First-principles data

Crystal	Symmetry	Theory	Remark	E_form [eV atom⁻¹]	experiment
Co1 Si8 Ti3	Pm-3m, no. 221	SevenNet-l3i5 (machine-learned potential)	-	-0.15	-
O13 Pb4 Sb2 Sn2	Imm2, no. 44	GGA-PBE	-	-1.48	-
Ge1 O4 Zr1	P-4m2, no. 115	DFT-LDA	-	-2.69	-
InAl3O6	R3	WC	doubtful: it includes the strain energy of another functional's geometry	-2.67	-
Al1 Fe2 O4	R3m, no. 160	PBE+U	-	-2.23	-
Mo1 N2 Ti1	P-6m2, no. 187	PET-OMAD-S (machine-learned potential)	-	-1.24	-
Ge1 Hf5 N8	F-43m, no. 216	DFT-LDA	doubtful: it includes the strain energy of another functional's geometry	-1.69	-
As1 N1 Pb1 Ti1	P3m1, no. 156	DFT-LDA	-	-0.61	-
tetragonal scheelite BiVO4	I41/a	PBE+U	-	-2.14	-
Mo1 Re1 S2 Te2	P3m1, no. 156	optB88-vdW	doubtful: it includes the strain energy of another functional's geometry	-0.28	-
Lu1 S1	P63mc, no. 186	PBE+D3	-	-1.49	Lu1 S1 (Fm-3m): formation enthalpy -416.6 kJ/mol (powder, 298 K, Knudsen effusion mass spectrometry with Gibbs-Duhem integration)
Na3Cl2Br	P-6m2	MS2	-	-1.83	-
InGa4As4Sb	R3m	MACE-MPA-0 (machine-learned potential)	-	-0.26	-
C1 N4 Ta2 V3	I4/mmm, no. 139	GGA-PBEsol	-	-1.00	-
As1 Fe6 Ge1	R-3m, no. 166	GGA-PBE	doubtful: it includes the strain energy of another functional's geometry	0.03	-
Co2 Nb1 Ni1	P4/mmm, no. 123	SevenNet-0 (machine-learned potential)	-	-0.18	-